AlMoNTi (space group P-6m2) / PET-MAD-S 1.6 (machine-learned potential) (remark: without LO-TO splitting) / highest optical phonon frequency at Γ 597 cm^-1
delafossite CuO2Sc (space group R-3m), [1-100] axis strained uniaxially by -0.8% / PBEsol (remark: without LO-TO splitting) / highest optical phonon frequency at Γ 694 cm^-1
B2Mn2Si (space group Cmmm), -1.6% (001) biaxial strain / PET-OMat-S (machine-learned potential) (remark: doubtful: it relaxed to a cell whose proportions differ from the given one's by over 8%; without LO-TO splitting) / highest optical phonon frequency at Γ 889 cm^-1
NiRu2Y3 (space group P4/mmm), +2% (110) biaxial strain / r²SCAN (remark: without LO-TO splitting) / highest optical phonon frequency at Γ 210 cm^-1
ZrNi4Au (space group F-43m) / PET-OMat-S (machine-learned potential) (remark: without LO-TO splitting) / highest optical phonon frequency at Γ 361 cm^-1
Al4CuW (space group P4/mmm) / PBEsol (remark: without LO-TO splitting) / highest optical phonon frequency at Γ 335 cm^-1
BiMg2O6Sb (space group R-3) / HSE06 (remark: without LO-TO splitting) / highest optical phonon frequency at Γ 714 cm^-1
TiS3 (space group Cmcm) / rVV10 (remark: without LO-TO splitting) / highest optical phonon frequency at Γ 529 cm^-1 [lab value: TiS3 (P21/m): highest zone-centre phonon = 559 cm⁻¹ (Ag diatomic S-S stretch, Raman)]
O4SiZn2 phase III / r²SCAN (remark: without LO-TO splitting) / highest optical phonon frequency at Γ 1027 cm^-1
NaSe2Ti (space group I-4m2) / HSE06 (remark: without LO-TO splitting) / highest optical phonon frequency at Γ 330 cm^-1
NaCl-type AsGa / GFN1-xTB (tight binding) (remark: without LO-TO splitting) / highest optical phonon frequency at Γ 106 cm^-1 [lab value: AsGa (F-43m): highest zone-centre phonon = 267.5 cm⁻¹ (zone-centre TO phonon)]
orthorhombic CuTe, +3% (001) biaxial strain / HSE06+D3(BJ) (remark: without LO-TO splitting) / highest optical phonon frequency at Γ 198 cm^-1
AlB3Ga3N7 (space group R3m) / PBEsol (remark: without LO-TO splitting) / highest optical phonon frequency at Γ 1195 cm^-1
MgZrZn (space group P4/nmm), +3.6% biaxial strain in the (001) plane, other dimensions held / PET-MAD-S 1.6 (machine-learned potential) (remark: doubtful: it relaxed to a cell whose proportions differ from the given one's by over 8%; without LO-TO splitting) / highest optical phonon frequency at Γ 221 cm^-1
CoIrW (space group Imm2) / r²SCAN (remark: without LO-TO splitting) / highest optical phonon frequency at Γ 226 cm^-1
AlAuSc2 (space group P4/mmm) / PET-OMat-S (machine-learned potential) (remark: without LO-TO splitting) / highest optical phonon frequency at Γ 256 cm^-1